With r2SCAN meta-GGA, we obtain for AlNi4Si (P21/m, no. 11) a density ρ of 7.35 g/cm³, a formation energy with respect to competing phases of -4 meV per atom, an atomization energy per atom of 5.00 eV per atom and a Fermi-level density of states of 0.35 per eV per atom.

With r2SCAN meta-GGA, we obtain for Al3GaNb2Zr3 (Cmcm, no. 63) a volume per atom of 18.4 Å³ per atom.

With DFT (PBE), we obtain for LiSc4Sn3 (P-6c2) a magnetization M of 0.00 Bohr magnetons per atom.

With r2SCAN meta-GGA, we obtain for Hg2SnSe4 (Pmn21) a density ρ of 6.69 g/cm³, a formation energy with respect to competing phases of 11 meV per atom and an atomization energy per atom of 2.36 eV per atom. Experiment gives Hg2SnSe4 (thiogallate (defect chalcopyrite), I-4) a density of 7.03 g/cm³.

Calculations on RuFeMg2O6 (R3, no. 146) with r2SCAN+U yield a density ρ of 4.87 g/cm³ and a formation energy with respect to competing phases of 8 meV per atom.

Calculations on CuY3GeSe7 (P63, no. 173) with a learned potential, harmonic, on a structure that the potential relaxed and DFT didn't yield a lowest Γ-point optical phonon frequency from a machine-learned potential (negative if imaginary) of 49 cm-1, a maximum phonon frequency at Γ from a machine-learned interatomic potential (no NAC) of 320 cm-1, a MLIP-predicted frequency of the softest cell-doubling mode (negative for an unstable mode) of 41 cm-1, an imaginary soft-mode frequency from an ML potential (most negative value, 0 if none) of 0 cm-1, a highest phonon frequency from a machine-learned interatomic potential of 327 cm-1 and an average vibrational frequency calculated with a machine-learned force field of 152 cm-1.

With DFT (PBE), we obtain for Ti2AsO (P63/mmc, no. 194) a B0 of 161 GPa.

With r2SCAN+U, we obtain for ilmenite-type magnesium titanate a volume per atom of 10.3 Å³ per atom. Measurements on it find a volume of 10.26 Å³/atom (diffraction).

Calculations on Ni3SnB (Pm-3m) with r2SCAN meta-GGA yield an occupied Ni d-band center of -2.41 eV.

With DFT (PBE), we obtain for BeScB (P-62m, no. 189) a density ρ of 3.16 g/cm³, a formation energy with respect to competing phases of 165 meV per atom, an atomization energy per atom of 5.03 eV per atom and a Fermi-level density of states of 0.06 per eV per atom.

Calculations on Ga2CaSiN4 (Pmn21, no. 31) with DFT (PBE) yield a volume per atom of 12.2 Å³ per atom.

Calculations on Al3Pt4Rh (Pbam, no. 55) with DFT (PBE) yield a B0 of 201 GPa.

Calculations on NbScB4 (P6/mmm, no. 191) with r2SCAN meta-GGA yield a B0 of 244 GPa.

Calculations on SnCdNa2S4 (I-4, no. 82) with HSE06 hybrid DFT yield a calculated band gap of 3.01 eV.

Calculations on Pt3Co (P63/mmc, no. 194) with DFT (PBE) yield a density ρ of 18.17 g/cm³, a formation energy with respect to competing phases of 46 meV per atom, an atomization energy per atom of 5.42 eV per atom and a Fermi-level density of states of 1.60 per eV per atom.

With r2SCAN meta-GGA, we obtain for KSrRh4As4 (P4/mmm) a density ρ of 6.73 g/cm³, a formation energy with respect to competing phases of 8 meV per atom, an atomization energy per atom of 4.38 eV per atom and a Fermi-level density of states of 0.54 per eV per atom.